compound, symmetry, system, theory, remark, result, measured
Nb3VSn2, Amm2, -, SCAN+rVV10, -, electronic density of states near the Fermi level (within about 0.2 eV) 0.468 states/eV per atom, -
WSnS2Se2, P-3m1, -, r2SCAN+rVV10, -, ΔHf -0.42 eV/atom, -
In2Si2S3O3, P1, uniaxial [001] strain of +2%, DFT-r2SCAN, -, elastic strain energy 2.068 meV per atom; uniaxial tensile stress (negative in compression) 1.919 GPa, -
Heusler NbCo2Al, -, -, optB88-vdW, -, computed band gap 0.00 eV, -
Cs2TlVSe4, I-42m, at 0.5 GPa, DFT-HSE06, -, computed band gap 2.45 eV, -
TeO2 (tellurium(IV) oxide), C2, at 3 GPa, DFT-PBEsol, without LO-TO splitting, highest phonon wavenumber at q = 0 (without LO–TO splitting) 706 cm⁻¹, "TeO2 (P43212) at ambient pressure: highest zone-centre phonon = 786 cm⁻¹ (single crystal, 85 K, Raman scattering)"
Rb2AuI, Cmcm, -, DFT-r2SCAN, -, lowest q = 0 optical phonon frequency ν_opt (minus sign if imaginary) 17.97 cm⁻¹, -
BiSF, P63mc, -, SCAN+rVV10, -, computed band gap 1.87 eV, -
AgAlTe2, P42/m, -, DFT-r2SCAN, -, lowest q = 0 optical phonon frequency ν_opt (minus sign if imaginary) 24.69 cm⁻¹, -
BaZnO2 (barium zinc oxide), Cmcm, "(010) biaxial strain, ε = +2%", rigid-ion Morse (force field), -, elastic strain energy 4.578 meV per atom; average in-plane stress (tensile positive) 2.328 GPa, -
CaMg2Pt2, I4/mmm, -, rMS-RPBEl, -, ΔHf -0.72 eV/atom, -
CaIr2SiPb, I4mm, -, DFT-r2SCAN, -, ΔHf -0.57 eV/atom, -
AuPbAs, P3m1, -, DFT-r2SCAN, doubtful, average band velocity magnitude at EF 9.853 10⁵ m/s, -
TaTiCo6, P4/mmm, -, DFT (LDA), -, electronic density of states near the Fermi level (within about 0.2 eV) 1.124 states/eV per atom, -
CsRbSi2H4, P1, -, PET-OMAD-S (machine-learned potential), -, mean atomic volume 24.6 Å³ per atom, -
Ba3In2O6, I4/mmm, "uniaxially strained by +2% along [110], zero transverse strain", DFT-HSE06, -, computed minimum direct band gap 2.691 eV, -
TaAg2In, P4mm, on the lattice of ZrAg2In, DFT-PBEsol, -, ρ(300 K) 27.6 micro-ohm cm, -
VRuPtAu, Pmmm, -, DFT (LDA), -, electronic density of states near the Fermi level (within about 0.4 eV) 1.020 states/eV per atom; spin polarization around the Fermi energy 40.20 %; largest local magnetic moment (spin contribution) 0.893 μB, -
RbY2InS4, P-6m2, "(11-20) biaxial strain, ε = +1%", DFT-r2SCAN, -, static dielectric constant ε0 19.0, -
AgCuGa2O4, P-6m2, -, PET-OMat-S (machine-learned potential), -, lowest q = 0 optical phonon frequency ν_opt (minus sign if imaginary) 40.96 cm⁻¹, -
HfTa2WO10, P4, lattice parameters set to HfV2WO10 values, DFT-r2SCAN, -, lowest q = 0 optical phonon frequency ν_opt (minus sign if imaginary) 58.93 cm⁻¹, -
HfMoC2, R3m, -, HSE12s, -, mean atomic volume 11.2 Å³ per atom, -
B3N2As, P3m1, -, rev-vdW-DF2, -, electronic density of states near the Fermi level (within about 0.2 eV) 0.081 states/eV per atom, -
Si4Ge3Sn, Cm, "(001) biaxial strain, ε = -1%", HSEsol, -, mean atomic volume 22.7 Å³ per atom, -
AgPS, Pnma, -, DFT-HSE06, -, computed minimum direct band gap 1.115 eV, -
Mg4AuGa, I422, lattice parameters set to Mg4CuGa values, DFT-HSE06, -, electronic density of states near the Fermi level (within about 0.2 eV) 0.327 states/eV per atom, -
L12 zirconium trialuminide, Pm-3m, -, DFT-HSE06, without LO-TO splitting, highest phonon wavenumber at q = 0 (without LO–TO splitting) 330 cm⁻¹, -
Na2AgCuSe2, P-6m2, -, DFT-PBEsol, -, ΔHf -0.54 eV/atom, -
TlGaF6, R-3, -, DFT-r2SCAN, -, volumetric mass density 6.048 g cm⁻³; mean NN distance 1.926 angstrom; cell length a 5.109 angstrom; lattice parameter c 14.14 angstrom; average distance from the Tl site to its 6 nearest neighbors 2.172 angstrom, -
ScPt2Cu, I4/mmm, -, rSCAN, doubtful: it includes the strain energy of another functional's geometry, ΔHf -0.92 eV/atom, -
SiS2 (silicon(IV) sulfide), Pna21, -, DFT-PBEsol, -, mean atomic volume 21.5 Å³ per atom, SiS2 (I-42d): volume = 21.34 Å³/atom (diffraction)
RbCuTe, P-6m2, -, evGW0@r2SCAN, -, computed band gap 1.36 eV, -